Computed values

As3B6NP2 (space group P3m1) by DFT-PBEsol -> theoretical VBM–CBM gap 0.00 eV
C3Pb4Si (space group P3m1), at p = 4 GPa by rev-vdW-DF2 -> lattice parameter a 3.642 Å, unit-cell edge length c 13.69 Å, volumetric mass density 9.427 g/cm^3, average nearest-neighbor distance ⟨d_NN⟩ 2.253 Å, shortest center-to-vertex distance in the C coordination polyhedron 1.749 Å, d_max from C to its first coordination shell 2.589 Å
MgSnN2 (space group P3m1) by DFT-HSE06 -> theoretical smallest direct gap 0.634 eV; vs expt.: MgSnN2 (alloy, Fm-3m): band gap = 2.3 eV
2H-WSe2 (space group P63/mmc), +1% uniaxial strain along [1-100] by HSE06@PBE -> theoretical VBM–CBM gap 1.25 eV; vs expt.: unstrained WSe2 (2H, P63/mmc): band gap = 1.2 eV
silica (space group Pna21) by non-SCC DFTB (tight binding) -> K_0 22 GPa; vs expt.: SiO2 (amorphous): bulk modulus = 38 GPa (293 K)
MoO12Te3 (space group R-3), ε_biax = +1% in the (0001) plane by DFT-PBE -> E(ε) − E(0) 1.310 meV/atom, average in-plane stress (tensile positive) 1.940 GPa
niobium phosphide (space group I41md), at p = 2.5 GPa by DFT-PBEsol -> theoretical VBM–CBM gap 0.00 eV; vs expt.: NbP (non-centrosymmetric tetragonal, I41md) at ambient pressure: band gap = 0 eV (metallic, no gap)
PtNiCu2Al4 (space group Pmm2) by BLYP (remark: doubtful: it includes the strain energy of another functional's geometry) -> formation energy from the elements -0.48 eV per atom